First-principles data

r2SCAN+SOC predicts that monoclinic Sn₂Bi₂Te₂S₃ [Cm] has an energy of formation of -0.25 eV per atom.
PBEsol gives cubic ordered Cd₀.₇₅Hg₀.₂₅Se [P4̄3m] a highest zone-centre vibration of the computed cell of 183.5 cm⁻¹ and an energy of mixing from CdSe and HgSe in the F-43m structure of 3.585 meV/atom.
PET-MAD-S 1.6 (machine-learned potential) gives tetragonal Ta₂PdSb₃ [P4̄m2] a volume of 20.5 Å³ per atom.
LDA+SOC gives Pd3Al [I4/mcm] a density of states within about 0.4 eV of the Fermi level of 0.565 states/eV per atom.
r2SCAN predicts that cubic lithium phosphide [Pm3̄n] has a volume of 13.3 Å³ per atom. When Li3P (P63/mmc) is measured, the volume is 14.63 Å³/atom (167 K, diffraction).
MACE-MPA-0 (machine-learned potential) predicts that orthorhombic lithium zirconate [Cmmm] has a volume of 11.2 Å³ per atom.
SOGGA predicts that NiAs-type IrSn has a lowest optical phonon at the zone centre (negative if imaginary) of 108.9 cm⁻¹.
PET-OMAD-S (machine-learned potential) gives tetragonal MgZnGe₂As₄ [I4̄] a transverse speed of sound in a polycrystal of 2.438 km/s and an elastic Debye temperature of 282.7 K.